formula, space group, system, theory, remark, result, observed
Na2RuBr6, R-3, -, HSE06, -, largest spin moment on one atom 1.687 μB, -
Li2VI3F, Immm, -, r²SCAN, -, largest spin moment on one atom 2.343 μB, -
ZrMn2O6, P-31m, -, mTASK, not the ground state, largest spin moment on one atom 3.112 μB, -
CdNiSnSe4, I-4, -, r2SCAN+rVV10, not the ground state, largest spin moment on one atom 1.274 μB, -
NiWO4, P2/c, under biaxial strain of +1.5% in the (010) plane, HSE06, not the ground state, "largest spin moment on one atom 1.764 μB; energy relative to the unstrained cell 4.273 meV/atom; mean in-plane stress, positive in tension 4.222 GPa", "NiWO4 (P2/c): ordered moment 2.25 μB (for Ni, by neutron diffraction, on a single crystal)"
VTiTaO6, P42nm, -, MS0, -, largest spin moment on one atom 1.793 μB, -
Mg3Mn3Se4Te2, P3m1, -, HSE06, not the ground state, largest spin moment on one atom 4.617 μB, -
TiWS2Te2, P-6m2, -, optPBE-vdW, -, largest spin moment on one atom 0.108 μB, -
Mn2HgSeTe2, Cm, -, HSE12s, not the ground state, largest spin moment on one atom 4.693 μB, -
CaTiF5, C2/c, -, r²SCAN, -, largest spin moment on one atom 0.756 μB, -
Ba2LaRuO6, R-3, uniaxial strain ε = -1% along [11-20], optB88-vdW, not the ground state, largest spin moment on one atom 1.960 μB, "unstrained Ba2LaRuO6 (P-1): ordered moment 1.96 μB (powder, for Ru, neutron diffraction)"
CsCl-type ScCo, -, -, LDA, -, largest spin moment on one atom 0.000 μB, -
ilmenite-type NaMnCl3, -, under biaxial strain of -3% in the (11-20) plane, r2SCAN+rVV10, -, largest spin moment on one atom 4.566 μB, -
OsHCl6, C2/m, at 2 GPa, HSE06, -, largest spin moment on one atom 1.749 μB, -
orthorhombic CuGeO3, -, "ε_biax = +1% in the (001) plane, all other strains zero", rVV10, not the ground state, "largest spin moment on one atom 0.645 μB; energy relative to the unstrained cell 1.531 meV/atom; mean in-plane stress, positive in tension 1.947 GPa", -
VTe2, P-6m2, "+2% biaxial strain in the (0001) plane, other dimensions held", LDA, -, largest spin moment on one atom 1.120 μB, -
CrCoPt2, P4/mmm, -, r²SCAN, -, largest spin moment on one atom 3.158 μB, -
Fe2As2O7, C2/m, -, HSE06, -, largest spin moment on one atom 3.683 μB, -
Cr3Al, Fm-3m, -, HSE06, doubtful, largest spin moment on one atom 3.315 μB, -
MnPdO4, P-1, -, HSE06, -, largest spin moment on one atom 2.809 μB, -
VPb2I6, C2/m, in the unit cell of VSn2I6, LDA, -, largest spin moment on one atom 3.141 μB, -
CuGeF6, P-1, under biaxial strain of -1% in the (001) plane, HSE06, -, largest spin moment on one atom 0.869 μB, -
magnetite (Fe3O4), Fd-3m, at 5 GPa, r2SCAN+rVV10, "doubtful: the run may have ended in a false, metastable or unconverged electronic or spin state", largest spin moment on one atom 3.950 μB, "Fe3O4 (Fd-3m) at ambient pressure: ordered moment 3.82 μB (for Fe, A site, polarized neutron diffraction)"
In2MnZnF6, Fm-3m, +1% biaxial strain in the (110) plane, HSE06, -, "largest spin moment on one atom 4.486 μB; energy relative to the unstrained cell 0.922 meV/atom; mean in-plane stress, positive in tension 0.981 GPa", -